Compound	Symmetry	Theory	Volume [Å³ per atom]	experiment
Tl2Al2Sb2O7	P-3m1	HSE06 hybrid DFT	18	-
triclinic lithium vanadium molybdenum oxide LiVMo3O12	P1	r2SCAN+rVV10	12	-
Y3ReB7	Cmcm	r2SCAN+rVV10	12	volume 11.98 Å³/atom (diffraction)
HgNbO3	P-3	r2SCAN+rVV10	18	-